DFT results

formula; symmetry; case; measured; functional; remark; result
Nb4W2PtCu; R-3m; -; -; SevenNet-0 (machine-learned potential); without LO-TO splitting; highest Γ-point phonon frequency 183 cm^-1
Y6ScGaN8; P2/m; -; -; hybrid DFT (HSE06); -; "mass density 5.851 g/cm3; average nearest-neighbor distance 2.346 Å; a 5.881 Å; b-axis lattice constant 3.359 Å; lattice parameter c 11.07 Å; conventional unit cell angle β 99.42 deg"
Pt4NiCu5; P4/mmm; +2% biaxial strain in the (001) plane, other dimensions held; -; DFT (PBEsol); -; magnetization M 0.05 Bohr magnetons per atom
Ba3SrPb2O6; P-3m1, #164; -; -; PBEsol+D3(BJ); doubtful: it includes the strain energy of another functional's geometry; enthalpy of formation -2.20 eV/atom
Co6Mg3Al2Si; Immm; at 1.5 GPa; -; DFT (PBEsol); -; mean density of states in a window of roughly ±0.4 eV centred on EF 0.654 states/eV per atom
Ru3Co2Ag5; R-3m; -; -; BEEF-vdW; doubtful: it includes the strain energy of another functional's geometry; enthalpy of formation 0.81 eV/atom
ScY2AlGaN5; Cm, #8; -; -; PET-OMat-S (machine-learned potential); -; lowest zone-center optical phonon frequency (negative if imaginary) 98.74 cm^-1
Cs2Rb2KCuSb2; R-3m, #166; +2% (10-10) biaxial strain; -; hybrid DFT (HSE06); -; computed energy gap 1.20 eV
WAl4; I4/m, #87; -; -; OFR2; -; V/N 15.0 Å3/atom
Sc6UO12; R-3, #148; -; -; MACE-MPA-0+D3(BJ) (machine-learned potential); without LO-TO splitting; highest Γ-point phonon frequency 721 cm^-1
BaGe4O9; P321, #150; +0.8% (11-20) biaxial strain; -; DFT (PBEsol); without LO-TO splitting; highest Γ-point phonon frequency 867 cm^-1
Zr10MoW; P-1, #2; -; -; OFR2; doubtful: it includes the strain energy of another functional's geometry; enthalpy of formation 0.04 eV/atom
Zr2Ni12Si7; P-3, #147; -; -; DFT (r2SCAN); -; "a 9.143 Å; lattice parameter c 3.545 Å; mass density 7.010 g/cm3; average nearest-neighbor distance 2.314 Å; min. Ni–1NN distance 2.259 Å; maximum first-shell Ni–neighbour separation r_max 2.740 Å"
In2Al3NP4; R3m, #160; lattice parameters set to Ga2Al3NP4 values; -; evGW0@r²SCAN; -; computed direct gap Eg,dir 0.771 eV
C6H8N2O2; P21/c, #14; -; volume 8.64 Å³/atom (173 K, diffraction); PBEsol+D3; -; V/N 8.0 Å3/atom
MgTaRu2; Fm-3m, #225; -; -; DFT (r2SCAN); -; "elastic constant C44 94.21 GPa; VRH Poisson's ratio 0.304; longitudinal wave velocity of the polycrystalline aggregate 5.542 km/s; transverse acoustic velocity vT in polycrystalline form 2.943 km/s; Debye characteristic temperature from elastic data 396.4 K"
CdMg5SSe5; P3m1, #156; -; -; DFT (PBEsol); -; V/N 25.9 Å3/atom
CaOsPtSi2; I-4m2, #119; -; -; DFT (r2SCAN); -; "reflectance (589 nm) 49.58 %; refractive index at a wavelength of 589 nm 3.145; 589 nm extinction coefficient 2.787; refractive index at a wavelength of 193 nm 1.929; 193 nm extinction coefficient 1.742"
B6As5Sb; Cm, #8; biaxially strained by +2% in the (001) plane, cell otherwise fixed; -; SCAN+rVV10; -; computed direct gap Eg,dir 1.241 eV
Ca2Pt2Al; Immm, #71; under uniaxial strain of -0.75% in the [001] direction; -; BLYP; -; V/N 22.3 Å3/atom
Sr2FeTaO6; P4/mmm, #123; +1% (001) biaxial strain; -; PET-OMat-S (machine-learned potential); -; "E(ε) − E(0) 2.715 meV/atom; average in-plane stress (tensile positive) 3.271 GPa"
Ba3Ga2O6; I4/mmm; at 10 GPa; -; SCAN; -; reciprocal of the direction-averaged inverse hole effective mass 1.178 m_e
rhombohedral Lu6MoO12; -; -; -; PET-OMat-S (machine-learned potential); -; "elastic constant C44 80.58 GPa; VRH Poisson's ratio 0.299; longitudinal wave velocity of the polycrystalline aggregate 5.201 km/s; transverse acoustic velocity vT in polycrystalline form 2.785 km/s; Debye characteristic temperature from elastic data 395.8 K"
Eu2CuAu3Sn4; C222; on the lattice of Eu2CuAu3Ge4; -; DFT (r2SCAN); -; magnetization M 1.37 Bohr magnetons per atom
LaYbH2O4; Pm; -; -; RS-DDH; 4f levels left out; computed energy gap 6.19 eV
FeCoSi; Pnma, #62; +1.2% (010) biaxial strain; -; DFT (r2SCAN); -; magnetization M 0.94 Bohr magnetons per atom
KAsSeTe; R3m, #160; -; -; DFT (PBEsol); -; V/N 28.2 Å3/atom
TiVCSi; P-3m1, #164; -; -; HSE12s; -; computed energy gap 0.00 eV
CoPtCuAl3; Cmmm, #65; -; -; PET-OMat-S (machine-learned potential); -; V/N 13.2 Å3/atom
Fr2PtF5; P4/mmm, #123; -; -; PET-MAD-S 1.6 (machine-learned potential); -; enthalpy of formation -2.37 eV/atom
Cu2CrGeSe4; I-42m, #121; -; -; DFT (PBEsol); -; computed energy gap 0.00 eV
Sc4AsTe4; I4/m, #87; -; -; WC; -; mean density of states in a window of roughly ±0.2 eV centred on EF 0.404 states/eV per atom